compound; symmetry; theory; result; experiment
antifluorite potassium telluride; -; DFT (PBEsol); "modulus of rigidity (Hill average) 6.97 GPa; isotropic Young's modulus in the Voigt–Reuss–Hill (VRH) scheme 17.98 GPa; elastic constant C11 24.07 GPa; elastic constant C12 9.40 GPa; elastic constant C44 6.73 GPa"; -
α-quartz SiO2; P3121; DFT (PBE); "modulus of rigidity (Hill average) 42.03 GPa; isotropic Young's modulus in the Voigt–Reuss–Hill (VRH) scheme 89.56 GPa; aggregate shear-wave velocity VS 4.120 km/s; θD from the mean sound velocity 562.4 K"; shear modulus = 45 GPa (quartz), Young's modulus = 76 GPa (quartz, single crystal, whisker, along whisker axis), transverse speed of sound = 4.09 km/s (295 K, Voigt-Reuss-Hill average of measured elastic constants), Debye temperature = 602 K (hexagonal, from elastic constants, from elastic data)